1. ZrGe2Si3N8 [Cc]: evGW0@PBEsol computed maximum gap around the Fermi energy 4.704 eV, computed energy separation between the highest filled and lowest empty states 4.704 eV
2. HgIn4P4S [R3m], Ga(In) (site 2 of 4), site fraction 1/16: DD-RSH-CAM computed maximum gap around the Fermi energy 1.196 eV, computed energy separation between the highest filled and lowest empty states 1.196 eV
3. NbTeBr3 [P2/c], Se(Te), site fraction 1/8: DFT (LDA) computed maximum gap around the Fermi energy 0.468 eV, computed energy separation between the highest filled and lowest empty states 0.468 eV
4. ordered Ga0.4Al0.6N [I4/mmm], In(Al) (site 1 of 2), site fraction 1/15: TASK computed maximum gap around the Fermi energy 3.172 eV, computed energy separation between the highest filled and lowest empty states 3.172 eV; vs observed: Ga0.4Al0.6N (alloy, P63mc): band gap 5.0 eV (film, 10 K, band-edge photoluminescence peak)
5. Pd2GeO6, As(O) (next to 2 Ge and 1 Pd) in a sheet, site fraction 1/30: SCAN+rVV10 computed maximum gap around the Fermi energy 0.758 eV, computed energy separation between the highest filled and lowest empty states 0.758 eV
6. Ba3In2P4 (barium indium phosphide) [C2/c], Ga(In), site fraction 1/8: hybrid DFT (HSE06) computed maximum gap around the Fermi energy 1.830 eV, computed energy separation between the highest filled and lowest empty states 1.830 eV
7. Lu2GeSiO7 [Cm], Sn substituting for Si, 1 in 4: EV93 computed maximum gap around the Fermi energy 4.434 eV, computed energy separation between the highest filled and lowest empty states 4.434 eV
8. ScAgPtO4 (scandium silver platinum oxide) [Imma], Vac(O)^{0} (next to 1 Ag, 1 Pt and 2 Sc), simulation box of 28 atoms: r²SCAN+D3(BJ) computed maximum gap around the Fermi energy 1.145 eV, computed energy separation between the highest filled and lowest empty states 1.145 eV